Simulation summary

## Hf2ScN in P63/mmc, +3% biaxial strain in the (10-10) plane
DFT-r2SCAN results
density of states within about 0.2 eV of the Fermi level: 0.935 states/eV per atom
mean in-plane stress, positive in tension: 7.293 GPa

## Fe4Si4U in I4/m, +2.4% equibiaxial strain in (001)
DFT-PBEsol results
remark: not the ground state
density of states within about 0.2 eV of the Fermi level: 1.204 states/eV per atom
spin polarisation near the Fermi level: 54.38 %
largest spin moment on one atom: 1.984 μB
energy relative to the unstrained cell: 10.72 meV/atom

## BiMn2Na3O6 in C2, +1.5% equibiaxial strain in (001)
DFT-HSE06 results
calculated band gap: 2.31 eV

## As2Ga2In3Sb3 in R3m
SevenNet-l3i5 (machine-learned potential) results
bulk modulus: 40 GPa

## Ag3IrPt4 in P3m1, +1.5% equibiaxial strain in (0001)
DFT-PBEsol results
density of states within about 0.2 eV of the Fermi level: 1.309 states/eV per atom
spin polarisation near the Fermi level: 0.81 %
energy relative to the unstrained cell: 7.676 meV/atom
mean in-plane stress, positive in tension: 5.013 GPa

## BiIn in P4/nmm, +3% equibiaxial strain in (100)
DFT-PBEsol results
volume: 30.1 Å³/atom
experimental value: unstrained BiIn (P4/nmm): volume = 29.88 Å³/atom (diffraction)

## P in R-3m, +2.4% uniaxial deformation along [0001], cell otherwise fixed
HSE06+D3 results
mean distance to the nearest neighbour: 2.177 Å
shortest distance from P to its first shell of neighbours: 2.177 Å
longest distance from P to its first shell of neighbours: 2.178 Å

## FeNi2Pt3 in P-1, P-1 site ordering
DFT-r2SCAN results
volume: 13.5 Å³/atom

## Ga5N4P in I-4m2, +1% equibiaxial strain in (001)
DFT-PBEsol results
calculated band gap: 0.00 eV

## Sc2CoIn8 in P4/mmm
DFT-HSE06 results
volume: 21.5 Å³/atom

## Hf4NiPd7Sn4 in P-43m
DFT-HSE06 results
calculated band gap: 0.00 eV

## MoS7TeW3 in P3m1
r²SCAN+D3(BJ) results
lattice constant a: 3.210 Å
lattice constant c: 25.20 Å
density: 7.379 g/cm³
mean distance to the nearest neighbour: 2.434 Å

## MgMnO8W2 in P2, ++− spin pattern
TASK results
largest spin moment on one atom: 4.521 μB

## LiNbOsSn in F-43m
PET-OMAD-S (machine-learned potential) results
energy of formation: -0.28 eV/atom

## Br2Cl4CsIrRb in I-4m2
DFT-r2SCAN results
lowest optical phonon at the zone centre (negative if imaginary): -129.0 cm⁻¹

## AgC5N6H3 in P21/c
DFT-PBEsol results
calculated smallest direct gap: 1.527 eV

## UV2 in Fd-3m, +1.5% strain applied along the [001] axis
MACE-MPA-0 (machine-learned potential) results
volume: 16.3 Å³/atom

## BrC6Cl2N3O6 in C2, P = 1.5 GPa
r²SCAN+D3(BJ) results
remark: doubtful
mean electron mass: 6.27 m_e

## MnRh4CuGa2 in P4/mmm
DFT (LDA) results
net moment: 0.45 μB/atom

## PtSiTi in P-62m
DFT-PBEsol results
volume: 14.6 Å³/atom

## rhombohedral As, +2% uniaxial deformation along [1-100], cell otherwise fixed
DFT-r2SCAN results
calculated band gap: 0.00 eV
experimental value: unstrained As (grey amorphous): band gap = 1.2 eV (300 K)

## SbScSe3 in P2_1/m, (001) biaxial strain, ε∥ = +1.6%, ε⊥ = 0
rVV10 results
mean electron mass: 0.63 m_e

## CdCo4In3 in P4/mmm
PET-OMat-S (machine-learned potential) results
volume: 15.2 Å³/atom

## zinc-blende CdS, +1% strain applied along the [110] axis
mBJ results
mean electron mass: 0.25 m_e
experimental value: unstrained CdS (phase not stated): electron mass = 0.2 m_e (isotropic)